Task: estimate the r2SCAN result for Cd2STe (space group R3m, #160).
Answer: calculated widest band gap in the vicinity of the Fermi level 0.353 eV and calculated HOMO-LUMO gap 0.353 eV

Q: What does HSE06 give for a titanium-for-indium substitution (site 3 of 4) in In4Ga3N7 (space group Cm, #8) (1 in 12)?
A: The calculated widest band gap in the vicinity of the Fermi level is 0.940 eV and the calculated HOMO-LUMO gap is 0.000 eV.

Task: estimate the HLE17 result for Cs2PuO2Cl4 (cesium plutonyl chloride) (space group C2/m, #12) (remark: doubtful: the cells may be in different spin or electronic states, so their differences needn't come from the stated change).
Answer: calculated widest band gap in the vicinity of the Fermi level 1.114 eV and calculated HOMO-LUMO gap 0.715 eV

Task: estimate the HSE06 result for Re substituting for Sn in Sn6SiO8 (space group I-4m2) (1 in 12) (remark: doubtful).
Answer: calculated widest band gap in the vicinity of the Fermi level 0.752 eV

Task: estimate the RS-DDH result for a neutral S vacancy (site 4 of 4) in Mg2Zn3S4Se (space group Cm) (30-atom cell).
Answer: calculated widest band gap in the vicinity of the Fermi level 3.123 eV and calculated HOMO-LUMO gap 3.123 eV

Task: estimate the r2SCAN result for an iridium-for-magnesium substitution in antifluorite magnesium germanide (space group Fm-3m, #225) (1 in 32) (remark: doubtful).
Answer: calculated widest band gap in the vicinity of the Fermi level 0.306 eV
When undoped Mg2Ge (Fm-3m) is measured, the band gap is 0.54 eV (polycrystal).

Task: estimate the HSE06 result for a neutral bismuth monovacancy in Ga2BiSbO8 (space group Cmmm, #65) (48-atom cell) (remark: doubtful: the result may have an error that comes from the set-up or the analysis).
Answer: calculated widest band gap in the vicinity of the Fermi level 0.685 eV

Q: What does LDA give for Mg2Ga2S5 (space group P-3m1, #164)?
A: The calculated widest band gap in the vicinity of the Fermi level is 1.163 eV and the calculated HOMO-LUMO gap is 1.163 eV.

Task: estimate the PBEsol result for a sheet of Bi2S2Se.
Answer: calculated widest band gap in the vicinity of the Fermi level 1.027 eV and calculated HOMO-LUMO gap 1.027 eV

Q: What does GW (G₀W₀@r²SCAN) give for MgZn6O7 (space group Cm, #8)?
A: The calculated widest band gap in the vicinity of the Fermi level is 2.649 eV and the calculated HOMO-LUMO gap is 2.649 eV.

Q: What does mBJ give for BeCd4S5 (space group I-4, #82)?
A: The calculated widest band gap in the vicinity of the Fermi level is 2.956 eV and the calculated HOMO-LUMO gap is 2.956 eV.

Q: What does PBEsol give for a neutral S vacancy (site 2 of 4) in Cd7HgS4Se4 (space group P1) (32-atom cell)?
A: The calculated widest band gap in the vicinity of the Fermi level is 1.188 eV and the calculated HOMO-LUMO gap is 1.188 eV.

Q: What does PBEsol give for a gold-for-silicon substitution in β-lutetium pyrosilicate (1 in 6)?
A: The calculated widest band gap in the vicinity of the Fermi level is 2.208 eV and the calculated HOMO-LUMO gap is 0.368 eV.
As measured, undoped Lu2Si2O7 (C2/m) has an optical gap of 7.15 eV (10 K, exciton peak in synchrotron VUV luminescence excitation).

Task: estimate the HSE06 result for a magnesium-for-germanium substitution in β-germanium nitride (space group P6_3/m, #176) (1 in 12).
Answer: calculated widest band gap in the vicinity of the Fermi level 1.546 eV, calculated HOMO-LUMO gap 0.000 eV, net μ_spin per cell 2 Bohr magnetons and largest local magnetic moment (spin contribution) 0.641 Bohr magnetons

Task: estimate the HSE06 result for a neutral selenium monovacancy in CdZn2S2Se (space group R3m, #160) (24-atom cell) (remark: doubtful: the k-mesh, or the interpolation on it, may be too coarse).
Answer: calculated widest band gap in the vicinity of the Fermi level 2.223 eV and calculated HOMO-LUMO gap 2.223 eV

Task: estimate the HSE06 result for P substituting for O in a sheet of GeO (1 in 16).
Answer: calculated widest band gap in the vicinity of the Fermi level 2.555 eV and calculated HOMO-LUMO gap 0.000 eV

Task: estimate the PBEsol result for Sr substituting for Sc (site 1 of 3) in Sc3GaAl4N8 (space group Cm) (1 in 6) (remark: doubtful).
Answer: calculated widest band gap in the vicinity of the Fermi level 1.668 eV

Q: What does HSE06 give for an indium-for-zirconium substitution in polar orthorhombic zirconia (1 in 8) (remark: doubtful: the result may owe much to the strain of another method's geometry)?
A: The calculated widest band gap in the vicinity of the Fermi level is 4.760 eV, the calculated HOMO-LUMO gap is 0.295 eV and the largest local magnetic moment (spin contribution) is 0.416 Bohr magnetons.
When undoped ZrO2 (phase not stated) is measured, the band gap is 5.8 eV.

Q: What does PBEsol give for a neutral sulfur monovacancy (next to 3 Hg and 1 Zn) in HgZnSSe (space group Pm, #6) (32-atom cell)?
A: The calculated widest band gap in the vicinity of the Fermi level is 0.987 eV and the calculated HOMO-LUMO gap is 0.987 eV.

Q: What does HSE06 give for a gallium-for-cadmium substitution (site 1 of 3) in MgCd2Se3 (space group C2/m, #12) (1 in 12)?
A: The calculated widest band gap in the vicinity of the Fermi level is 0.564 eV and the calculated HOMO-LUMO gap is 0.000 eV.

Q: What does LDA give for a neutral zinc monovacancy in ZnN6 (space group P1, #1) (28-atom cell)?
A: The calculated widest band gap in the vicinity of the Fermi level is 3.415 eV and the calculated HOMO-LUMO gap is 0.084 eV.

Q: What does PBEsol give for a nanosheet of Mg2MnI6?
A: The calculated widest band gap in the vicinity of the Fermi level is 1.671 eV and the calculated HOMO-LUMO gap is 1.671 eV.

Task: estimate the DD-r²SCANH result for a selenium-for-tellurium substitution in SiTeI (space group C2/m, #12) (16.7% Se).
Answer: calculated widest band gap in the vicinity of the Fermi level 2.218 eV and calculated HOMO-LUMO gap 2.218 eV

Q: What does SCAN+rVV10 give for Na2CoSnO4 (space group P2/m, #10)?
A: The calculated widest band gap in the vicinity of the Fermi level is 1.432 eV and the calculated HOMO-LUMO gap is 1.432 eV.

Q: What does HSE06 give for a cobalt-for-beryllium substitution in zinc-blende beryllium sulfide (1 in 27)?
A: The calculated widest band gap in the vicinity of the Fermi level is 3.260 eV, the calculated HOMO-LUMO gap is 3.260 eV, the net μ_spin per cell is 3 Bohr magnetons and the largest local magnetic moment (spin contribution) is 2.488 Bohr magnetons.
As measured, undoped BeS (F-43m) has a band gap of 5.5 eV.

Task: estimate the SCAN result for As substituting for Se in YSeF (space group P-6m2) (25% As).
Answer: calculated widest band gap in the vicinity of the Fermi level 1.225 eV and calculated HOMO-LUMO gap 0.000 eV

Q: What does HSE06 give for neutral lithium in an interstitial position in Ga2AlB5N8 (space group Pm, #6) (32-atom cell)?
A: The calculated widest band gap in the vicinity of the Fermi level is 2.653 eV, the calculated HOMO-LUMO gap is 1.510 eV, the net μ_spin per cell is 1 Bohr magnetons and the largest local magnetic moment (spin contribution) is 0.091 Bohr magnetons.

Task: estimate the HSE06 result for a neutral phosphorus-on-gallium antisite in GaAl3P3As (space group Amm2, #38) (32-atom cell).
Answer: calculated widest band gap in the vicinity of the Fermi level 0.971 eV and calculated HOMO-LUMO gap 0.211 eV

Q: What does CAM-B3LYP give for a carbon-for-oxygen substitution (6-fold site) in BaZrO3 (barium zirconate) (space group I4/mcm, #140) (16.7% C) (remark: doubtful)?
A: The calculated widest band gap in the vicinity of the Fermi level is 3.653 eV and the calculated HOMO-LUMO gap is 3.653 eV.
In experiments on undoped BaZrO3 (cubic perovskite, Pm-3m), the band gap is 4.76 eV (UV-visible transmittance).

Task: estimate the rVV10 result for a sodium-for-selenium substitution in 2H beta-gallium selenide (1 in 16) (remark: doubtful: the moment doesn't fit the electron count, so bands are partly filled on this k-mesh).
Answer: calculated widest band gap in the vicinity of the Fermi level 0.224 eV and calculated HOMO-LUMO gap 0.000 eV
As measured, undoped GaSe (P63/mmc) has a band gap of 2.0 eV.

Q: What does DD-r²SCANH give for Fr2LiAlF6 (space group P-3m1, #164)?
A: The calculated widest band gap in the vicinity of the Fermi level is 11.76 eV and the calculated HOMO-LUMO gap is 11.76 eV.

Q: What does HSE06 give for Ag substituting for Cd (site 3 of 3) in Cd3Hg4ZnS8 (space group Pm) (1 in 6)?
A: The calculated widest band gap in the vicinity of the Fermi level is 1.163 eV and the calculated HOMO-LUMO gap is 0.000 eV.